Calculations on Sn₃Ni₃Sb in Cm with GGA-PBEsol yield a DOS near EF (about ±0.2 eV) of 0.453 states/eV per atom.
With DFT-LDA, we obtain for NbC in P6̄m2 a DOS near EF (about ±0.2 eV) of 0.780 states/eV per atom and an average electron speed at the Fermi level of 3.820 10⁵ m/s.
With GGA-PBEsol, we obtain for InSbO₄ in P4̄m2 (remark: doubtful) a DOS near EF (about ±0.2 eV) of 0.027 states/eV per atom.
With WC, we obtain for a nanosheet of ReWS₄ a DOS near EF (about ±0.2 eV) of 0.532 states/eV per atom.
Calculations on PdSi in P2₁3 with vdW-DF-C09 yield a DOS near EF (about ±0.2 eV) of 0.295 states/eV per atom.
Calculations on TiZrVN₃ in P3m1 (+1.5% shear strain between [11-20] and [0001]) with GGA-PBEsol yield a DOS near EF (about ±0.2 eV) of 0.503 states/eV per atom, an E(ε) − E(0) of 1.448 meV atom⁻¹ and a shear stress of 3.157 GPa.
With DFT-LDA, we obtain for CuO in P42/mmc (+1.5% biaxial strain in the (001) plane, other dimensions held) a DOS near EF (about ±0.2 eV) of 0.554 states/eV per atom, an average electron speed at the Fermi level of 3.000 10⁵ m/s, an E(ε) − E(0) of 4.276 meV atom⁻¹ and a ⟨σ∥⟩ (tension positive) of 4.795 GPa.
Calculations on Lu2AgTl in Fm-3m (at 6 GPa) with GGA-PBEsol yield a DOS near EF (about ±0.2 eV) of 0.755 states/eV per atom and an average electron speed at the Fermi level of 2.834 10⁵ m/s.
Calculations on GaBC in P6̄m2 with GGA-PBE yield a DOS near EF (about ±0.2 eV) of 0.267 states/eV per atom and an average electron speed at the Fermi level of 7.451 10⁵ m/s.
Calculations on In2O in Pn-3m with r²SCAN yield a DOS near EF (about ±0.2 eV) of 0.411 states/eV per atom, a C11 of 86.77 GPa, a C12 of 49.39 GPa and a C44 of -6.02 GPa.
Calculations on 1T-NiTe2 in P-3m1 (-1% uniaxial strain along [0001]) with GGA-PBE yield a DOS near EF (about ±0.2 eV) of 0.520 states/eV per atom and an average electron speed at the Fermi level of 6.059 10⁵ m/s.
With r²SCAN, we obtain for Hf2Si2PI in P4mm (remark: doubtful) a DOS near EF (about ±0.2 eV) of 0.195 states/eV per atom.
Calculations on TiVHfN₃ in P3m1 with GGA-PBEsol yield a DOS near EF (about ±0.2 eV) of 0.479 states/eV per atom.
With LDA+SOC, we obtain for beta′-ZnAg (+2.25% shear strain between [001] and [110]) a DOS near EF (about ±0.2 eV) of 0.242 states/eV per atom and an average electron speed at the Fermi level of 14.14 10⁵ m/s.
Calculations on PbTa₄C₄Sn in P3m1 with r²SCAN yield a DOS near EF (about ±0.2 eV) of 0.184 states/eV per atom.
With rev-vdW-DF2, we obtain for BiGa₂Cl in P6̄m2 a DOS near EF (about ±0.2 eV) of 0.306 states/eV per atom.
With GGA-PBEsol, we obtain for bcc Ta (at 1.5 GPa) a DOS near EF (about ±0.2 eV) of 1.296 states/eV per atom, an average electron speed at the Fermi level of 6.171 10⁵ m/s and a melting temperature of 3039 K. When Ta (cubic, Im-3m) at ambient pressure is measured, the melting point is 3017 °C.
Calculations on Ga4S3Te3 in Immm (at 2 GPa) with r²SCAN+rVV10 yield a DOS near EF (about ±0.2 eV) of 0.336 states/eV per atom.
With GGA-PBEsol, we obtain for Pd₄GeSi in C2/m (-2.4% biaxial strain in the (001) plane) a DOS near EF (about ±0.2 eV) of 0.376 states/eV per atom, an E(ε) − E(0) of 11.91 meV atom⁻¹ and a ⟨σ∥⟩ (tension positive) of -4.751 GPa.
With GGA-PBE, we obtain for PtFeLu in Imma a DOS near EF (about ±0.2 eV) of 0.700 states/eV per atom, a spin polarization P close to the Fermi level of -36.84 % and a maximum local spin moment of 2.428 Bohr magnetons.
With r²SCAN, we obtain for Ti₃TaSi₄ in Pmmm (at 4.5 GPa) a DOS near EF (about ±0.2 eV) of 0.525 states/eV per atom.
Calculations on SnSi4C3Ge2 in R3m with r²SCAN+rVV10 yield a DOS near EF (about ±0.2 eV) of 0.138 states/eV per atom.
Calculations on TiSi in Cmmm with DFT-LDA yield a DOS near EF (about ±0.2 eV) of 0.528 states/eV per atom and an average electron speed at the Fermi level of 4.472 10⁵ m/s.
Calculations on GeTa2C2Sn in P3m1 (+0.5% biaxial strain in the (0001) plane) with GGA-PBE yield a DOS near EF (about ±0.2 eV) of 0.539 states/eV per atom, an E(ε) − E(0) of 0.672 meV atom⁻¹ and a ⟨σ∥⟩ (tension positive) of 1.066 GPa.
With GGA-PBEsol, we obtain for CaCu5-type Co₅La in P6/mmm (-0.5% uniaxial strain along [1-100]) a DOS near EF (about ±0.2 eV) of 1.582 states/eV per atom, a spin polarization P close to the Fermi level of -79.80 %, a maximum local spin moment of 1.446 Bohr magnetons, an E(ε) − E(0) of 0.075 meV atom⁻¹ and an applied uniaxial stress (σ > 0 for tension) of -0.427 GPa. Measurements on unstrained Co5La (P6/mmm) find an ordered moment of 1.6 μB (for Co, 293 K, time-of-flight neutron powder diffraction).
Calculations on SnHfS₃Se in Cm (+2% biaxial strain in the (001) plane) with GGA-PBE (remark: doubtful) yield a DOS near EF (about ±0.2 eV) of 0.087 states/eV per atom.
With GGA-PBEsol, we obtain for NiPtCoFe₃ in P4mm (-0.5% biaxial strain in the (001) plane) a DOS near EF (about ±0.2 eV) of 0.971 states/eV per atom, a spin polarization P close to the Fermi level of -62.78 %, a maximum local spin moment of 2.740 Bohr magnetons, an E(ε) − E(0) of 0.385 meV atom⁻¹ and a ⟨σ∥⟩ (tension positive) of -0.817 GPa.
Calculations on PbSnBa₂O₆ in P4/mmm with GGA-PBE (remark: doubtful) yield a DOS near EF (about ±0.2 eV) of 0.050 states/eV per atom.
Calculations on Ti₂S₃Se in P3m1 (+1.5% biaxial strain in the (0001) plane) with DFT-LDA (remark: doubtful) yield a DOS near EF (about ±0.2 eV) of 0.204 states/eV per atom.
With GGA-PBE, we obtain for A15 Ta₃Si a DOS near EF (about ±0.2 eV) of 1.079 states/eV per atom.
Calculations on NiIrSi in F4̄3m with r²SCAN yield a DOS near EF (about ±0.2 eV) of 0.763 states/eV per atom and an average electron speed at the Fermi level of 3.794 10⁵ m/s.
With GGA-PBEsol, we obtain for Pt2PdSi in P21/m (on the lattice of Pt2GeSi) a DOS near EF (about ±0.2 eV) of 0.490 states/eV per atom.